First-principles data

monoclinic C2 Se2 Zn1 [Pc], biaxial ε_∥ = +1.2%, (010) plane / PET-MAD-S 1.6 (machine-learned potential) / cell volume per atom: 16.1 Å3/atom
trigonal C2 Ge1 Pb3 [P3m1], P = 2 GPa / PET-OMAD-S (machine-learned potential) / cell volume per atom: 21.4 Å3/atom
hexagonal Ge3 Ti5 [P63/mcm], biaxial ε_∥ = -2%, (0001) plane / DFT-PBEsol / cell volume per atom: 15.2 Å3/atom; vs lab value: unstrained Ge3 Ti5 (P63/mcm): volume 16.06 Å³/atom (diffraction)
Si3GePd2 [F222] / PET-OMat-S (machine-learned potential) (remark: doubtful: it relaxed to a cell whose proportions differ from the given one's by over 8%) / cell volume per atom: 15.8 Å3/atom